First-principles data

With r²SCAN, we obtain for Nb2Fe3Co (space group P63/mmc) a volume of 14 Å3/atom.
With r²SCAN, we obtain for Li12ZnNb14O42 (space group P1) a volume of 11 Å3/atom.
Calculations on Fe2Ni7 (space group P-31m) with r²SCAN yield a volume of 11 Å3/atom.
Calculations on Sr2Cu5Al5 (space group Amm2) with r²SCAN yield a volume of 18 Å3/atom.
Calculations on ordered Mg0.5Cd0.5Se (space group Pna21) with r2SCAN+rVV10 yield a volume of 27 Å3/atom.
With r²SCAN, we obtain for ScTi4N5 (space group I4/m) a volume of 10 Å3/atom.
When Ca3SiO5 (R3m) is measured, the volume is 13.10 Å³/atom (diffraction). Calculations on rhombohedral Ca3SiO5 (space group R3m) with r²SCAN yield a volume of 14 Å3/atom.
Calculations on Ba8O7 (space group Fm-3m) with optB86b-vdW yield a volume of 22 Å3/atom.
With r²SCAN, we obtain for ordered ScCd0.25Zn0.75 (space group P4/mmm) a volume of 19 Å3/atom.
In experiments on ZrMn6Ge6 (P6/mmm), the volume is 14.27 Å³/atom (diffraction). With r²SCAN, we obtain for ZrMn6Ge6 (space group P6/mmm) a volume of 14 Å3/atom.
With r2SCAN+U, we obtain for HfVO4 (space group P2/c) a volume of 10 Å3/atom.
With r2SCAN+U, we obtain for InV3O8 (space group P1) a volume of 12 Å3/atom.
Calculations on Hf6CoSb2 (space group P-62m) with r²SCAN yield a volume of 20 Å3/atom.
With r2SCAN+U, we obtain for CaCoTi(PO4)3 (space group R3c) a volume of 13 Å3/atom.
With r²SCAN, we obtain for Fe8Al2Ge (space group C2/m) a volume of 12 Å3/atom.
Calculations on Sb4Te3 (space group R-3m) with rev-vdW-DF2 yield a volume of 32 Å3/atom.
Calculations on TiTa2C2 (space group C2/c) with r²SCAN yield a volume of 13 Å3/atom.
With r2SCAN+D4, we obtain for Cd3Br2 (space group Fddd) a volume of 32 Å3/atom.
With r2SCAN+rVV10, we obtain for KCuHfS3 (space group Cmcm) a volume of 21 Å3/atom.
When MgO (Fm-3m) is measured, the volume is 9.34 Å³/atom (diffraction). Calculations on MgO (magnesium oxide) (space group Pm-3m) with r²SCAN yield a volume of 9 Å3/atom.
Calculations on Ba2Ag2Se3 (space group C2/m) with r2SCAN+rVV10 yield a volume of 28 Å3/atom.
With r²SCAN, we obtain for Ba3CrN3 (space group P63/m) a volume of 23 Å3/atom.
Calculations on Mg4NiIn (space group Immm) with r²SCAN yield a volume of 20 Å3/atom.
With r²SCAN, we obtain for Fe4AlGe (space group C2/m) a volume of 12 Å3/atom.
With r²SCAN, we obtain for KNa2PS4 (space group P-421c) a volume of 23 Å3/atom.
With r²SCAN, we obtain for Rb2Zn3S4 (space group Ibam) a volume of 24 Å3/atom.
With r2SCAN+rVV10, we obtain for Li3Mg2Sn3 (space group Immm) a volume of 21 Å3/atom.
With r2SCAN+rVV10, we obtain for PbCu2HgTe2S2 (space group C2) a volume of 26 Å3/atom.
With r²SCAN, we obtain for BaGa2GeSe6 (BGGSe) (space group P1) a volume of 27 Å3/atom.
With HSE06, we obtain for C4H6N10 (space group P21/c) a volume of 13 Å3/atom.
With r2SCAN+rVV10, we obtain for As4Se5 (space group P21) a volume of 28 Å3/atom.
Calculations on Zr6RuO (space group R-3) with r²SCAN yield a volume of 20 Å3/atom.